compound; symmetry; theory; remark; result; lab value
NiSnF6; R-3; HSE06; -; "optical permittivity ε_opt 2.23; RI 1.49; birefringence magnitude 0.012; reflectance R (hν < E_g) 0.039; clamped-ion polarisability 7.18 Å³ per formula unit"; -
silver nitrate; R3m; r2SCAN; has imaginary modes; "optical permittivity ε_opt 3.30; RI 1.82; birefringence magnitude 0.330; reflectance R (hν < E_g) 0.084; clamped-ion polarisability 6.32 Å³ per formula unit; largest ω_LO among the polar modes 1430 cm⁻¹"; AgNO3 (Pbca): refractive index = 1.744 (293 K)
potassium cadmium trichloride; Pnma; HSE06; -; "optical permittivity ε_opt 2.95; RI 1.72; birefringence magnitude 0.042; reflectance R (hν < E_g) 0.070; clamped-ion polarisability 11.8 Å³ per formula unit"; refractive index = 1.708 (powder, at 589 nm, middle principal value, grain immersion in white light)
FePO4; P6422; HSE06; -; "optical permittivity ε_opt 2.78; RI 1.67; birefringence magnitude 0.025; reflectance R (hν < E_g) 0.063; clamped-ion polarisability 8.57 Å³ per formula unit"; FePO4 (heterosite, Pnma): refractive index = 1.91 (at 589 nm, greatest principal value, natural mineral, may contain Mn)
Rb2C6O4Br2·2H2O; P21/c; HSE06; -; "optical permittivity ε_opt 2.93; RI 1.71; birefringence magnitude 0.253; reflectance R (hν < E_g) 0.069; clamped-ion polarisability 25.6 Å³ per formula unit"; -
Ba2EuNbO6; C2/c; r2SCAN and HSE06; -; "optical permittivity ε_opt 4.31; lattice contribution to the permittivity ε_latt 38.6; RI 2.08; birefringence magnitude 0.013; reflectance R (hν < E_g) 0.122; clamped-ion polarisability 19.4 Å³ per formula unit"; -
SeO2; P42/mbc; r2SCAN and r2SCAN+rVV10; -; "optical permittivity ε_opt 3.92; lattice contribution to the permittivity ε_latt 5.97; RI 1.98; birefringence magnitude 0.226; reflectance R (hν < E_g) 0.108; clamped-ion polarisability 5.12 Å³ per formula unit"; refractive index = 1.76 (at 589 nm), size of the birefringence = 0.03 (at 589 nm)
MgTiIrAl; F-43m; r2SCAN; -; "optical permittivity ε_opt 19.0; lattice contribution to the permittivity ε_latt 17.4; RI 4.35; birefringence magnitude 0.000; reflectance R (hν < E_g) 0.392; clamped-ion polarisability 12.3 Å³ per formula unit"; -
SrCaMnSe3; Cmcm; r2SCAN+rVV10 and HSE06; -; "optical permittivity ε_opt 5.26; lattice contribution to the permittivity ε_latt 5.91; RI 2.29; birefringence magnitude 0.076; reflectance R (hν < E_g) 0.154; clamped-ion polarisability 21.9 Å³ per formula unit"; -
cubic rubidium cadmium fluoride; -; HSE06; -; "optical permittivity ε_opt 2.22; RI 1.49; birefringence magnitude 0.000; reflectance R (hν < E_g) 0.039; clamped-ion polarisability 5.94 Å³ per formula unit"; -
Sr5(BO3)3F; Pnma; HSE06; -; "optical permittivity ε_opt 2.75; RI 1.66; birefringence magnitude 0.032; reflectance R (hν < E_g) 0.061; clamped-ion polarisability 22.0 Å³ per formula unit"; -
copper(II) iodate; P21; HSE06; -; "optical permittivity ε_opt 3.91; RI 1.98; birefringence magnitude 0.197; reflectance R (hν < E_g) 0.108; clamped-ion polarisability 15.5 Å³ per formula unit"; refractive index = 1.94 (α, single crystal, at 589 nm, middle principal value)
Sr2TaN3; C2/c; r2SCAN; -; "optical permittivity ε_opt 5.30; lattice contribution to the permittivity ε_latt 8.83; RI 2.30; birefringence magnitude 0.064; reflectance R (hν < E_g) 0.155; clamped-ion polarisability 15.0 Å³ per formula unit"; -
thortveitite-type In2Ge2O7; C2/m; HSE06; -; "optical permittivity ε_opt 3.40; RI 1.84; birefringence magnitude 0.056; reflectance R (hν < E_g) 0.088; clamped-ion polarisability 15.1 Å³ per formula unit"; -
Y(CN2)F; P21/m; r2SCAN; -; "optical permittivity ε_opt 3.81; lattice contribution to the permittivity ε_latt 6.77; RI 1.95; birefringence magnitude 0.543; reflectance R (hν < E_g) 0.104; clamped-ion polarisability 7.02 Å³ per formula unit"; -
h-boron nitride; -; r2SCAN and r2SCAN+rVV10; -; "optical permittivity ε_opt 3.91; lattice contribution to the permittivity ε_latt 1.32; RI 1.98; birefringence magnitude 0.516; reflectance R (hν < E_g) 0.108; clamped-ion polarisability 2.10 Å³ per formula unit"; electronic permittivity = 4.95 (hexagonal, in the basal plane, 298 K, pyrolytic, infrared reflectance), refractive index = 1.952 (3-coordinated, at 589 nm, mean over crystal directions), size of the birefringence = 0.9 (hexagonal layered (hBN), single crystal, at 250 nm, optically negative, imaging spectroscopic ellipsometry)
vanadium(IV) carbonate; P21/c; HSE06; -; "optical permittivity ε_opt 3.93; RI 1.98; birefringence magnitude 0.390; reflectance R (hν < E_g) 0.109; clamped-ion polarisability 11.6 Å³ per formula unit"; -
Zn3As2O6; Pbam; HSE06; -; "optical permittivity ε_opt 3.06; RI 1.75; birefringence magnitude 0.063; reflectance R (hν < E_g) 0.074; clamped-ion polarisability 16.7 Å³ per formula unit"; refractive index = 1.79 (reinerite, at 589 nm, middle principal value)
In2CrZr2Se6; C2/m; HSE06; -; "optical permittivity ε_opt 12.2; RI 3.49; birefringence magnitude 0.437; reflectance R (hν < E_g) 0.307; clamped-ion polarisability 53.6 Å³ per formula unit"; -
SrMo2O2(P2O7)2; P21/c; r2SCAN+U and HSE06; -; "optical permittivity ε_opt 3.07; lattice contribution to the permittivity ε_latt 5.49; RI 1.75; birefringence magnitude 0.045; reflectance R (hν < E_g) 0.075; clamped-ion polarisability 28.6 Å³ per formula unit"; -
Mg2VF6; P42/mnm; r2SCAN+U and HSE06; -; "optical permittivity ε_opt 2.08; lattice contribution to the permittivity ε_latt 2.71; RI 1.44; birefringence magnitude 0.015; reflectance R (hν < E_g) 0.033; clamped-ion polarisability 6.47 Å³ per formula unit"; -
Ca5TaN4F2; Amm2; HSE06; -; "optical permittivity ε_opt 5.70; RI 2.39; birefringence magnitude 0.573; reflectance R (hν < E_g) 0.168; clamped-ion polarisability 28.2 Å³ per formula unit"; -
zinc orthovanadate; C2/c; HSE06; -; "optical permittivity ε_opt 3.79; RI 1.95; birefringence magnitude 0.018; reflectance R (hν < E_g) 0.103; clamped-ion polarisability 18.3 Å³ per formula unit"; -
Ag2Mn3(P2O7)2; P-1; r2SCAN+U and HSE06; -; "optical permittivity ε_opt 3.06; lattice contribution to the permittivity ε_latt 5.71; RI 1.75; birefringence magnitude 0.017; reflectance R (hν < E_g) 0.074; clamped-ion polarisability 26.6 Å³ per formula unit"; -
α-hafnium tungstate; -; HSE06; -; "optical permittivity ε_opt 3.12; RI 1.77; birefringence magnitude 0.000; reflectance R (hν < E_g) 0.077; clamped-ion polarisability 19.0 Å³ per formula unit"; -
Cs2AgF4; Cmce; HSE06; -; "optical permittivity ε_opt 2.66; RI 1.63; birefringence magnitude 0.025; reflectance R (hν < E_g) 0.057; clamped-ion polarisability 12.6 Å³ per formula unit"; -
BaSnV2O8; C2/m; HSE06; -; "optical permittivity ε_opt 3.30; RI 1.82; birefringence magnitude 0.065; reflectance R (hν < E_g) 0.084; clamped-ion polarisability 19.7 Å³ per formula unit"; -
Mg2Ga2SeS4; P-3m1; HSE06; -; "optical permittivity ε_opt 5.29; RI 2.30; birefringence magnitude 0.062; reflectance R (hν < E_g) 0.155; clamped-ion polarisability 26.0 Å³ per formula unit"; -
C6H4Cl2N2Ni; Pnma; r2SCAN+rVV10 and HSE06; has imaginary modes; "optical permittivity ε_opt 2.91; RI 1.71; birefringence magnitude 0.216; reflectance R (hν < E_g) 0.068; clamped-ion polarisability 17.7 Å³ per formula unit; largest ω_LO among the polar modes 3219 cm⁻¹"; -
BaAuSF; Cmme; HSE06; -; "optical permittivity ε_opt 4.80; RI 2.19; birefringence magnitude 0.400; reflectance R (hν < E_g) 0.139; clamped-ion polarisability 11.9 Å³ per formula unit"; -
Sr2Ga2O5; Pbca; r2SCAN; -; "optical permittivity ε_opt 3.35; lattice contribution to the permittivity ε_latt 7.82; RI 1.83; birefringence magnitude 0.011; reflectance R (hν < E_g) 0.086; clamped-ion polarisability 13.5 Å³ per formula unit"; -
Ba(NH3)(BH4)2; Pnma; HSE06; -; "optical permittivity ε_opt 2.59; RI 1.61; birefringence magnitude 0.013; reflectance R (hν < E_g) 0.054; clamped-ion polarisability 12.1 Å³ per formula unit"; -